Simulation summary

NaGaH3 (C2/m, no. 12) by r²SCAN => mass that the first step gives off as H2 2.37 %
Ba3AgCoFeO8 (P3m1, no. 156) by r²SCAN+U (remark: the magnetic order is undecided) => largest atomic moment 3.26 μB, magnetisation 0.43 T, lead of parallel spins over the best other order 1 meV per magnetic atom
Ca2PI (R-3m, no. 166) by GGA-PBE => density 3.29 g/cm³, energy above competing phases -57 meV/atom, cohesive energy 3.58 eV/atom
MoTe2 (R-3m, no. 166) by HSE => calculated least direct gap 1.43 eV [observed: MoTe2 (P63/mmc): smallest direct gap 1.06 eV (spectroscopic ellipsometry)]